Simulation summary

Na2MoSiF6 (No. 225) | HSE | volume per atom: 18 Å^3/atom
Li3Sr5Ag (I4mm) | GGA-PBE | volume per atom: 38 Å^3/atom
La2Y2GeH2TeS2 (No. 160) | optB86b-vdW | volume per atom: 21 Å^3/atom
HoO(OH) (holmium oxyhydroxide) (No. 186) | r²SCAN+rVV10 | volume per atom: 10 Å^3/atom
(PBrCl2)(PCl3)2(PBr5) (P1) | r²SCAN+D4 | volume per atom: 32 Å^3/atom
Fr2ZrCdPo4 (No. 5) | r²SCAN+rVV10 | volume per atom: 46 Å^3/atom
Tl3MoCl5 (No. 5) | r²SCAN | volume per atom: 30 Å^3/atom
As4O9F2 (No. 87) | r²SCAN+D4 | volume per atom: 13 Å^3/atom
Sr6GaN5 (P63/mcm) | HSE | volume per atom: 21 Å^3/atom [experimental value: volume = 20.85 Å³/atom (173 K, diffraction)]
Pd3AuS4 (P42/m) | r²SCAN | volume per atom: 18 Å^3/atom
KOs2O6 (No. 38) | GGA-PBE | volume per atom: 14 Å^3/atom [experimental value: KOs2O6 (Fd-3m): volume = 14.25 Å³/atom (diffraction)]
YAgAl (No. 44) | r²SCAN | volume per atom: 22 Å^3/atom
CrB-type CaSi (Cmcm) | r²SCAN | volume per atom: 24 Å^3/atom [experimental value: volume = 24.22 Å³/atom (diffraction)]
Rb2NaTlF6 (No. 225) | r²SCAN | volume per atom: 17 Å^3/atom
Rb2Mo3Se7 (No. 150) | r²SCAN | volume per atom: 28 Å^3/atom
TiZn (P4/mmm) | LDA | volume per atom: 14 Å^3/atom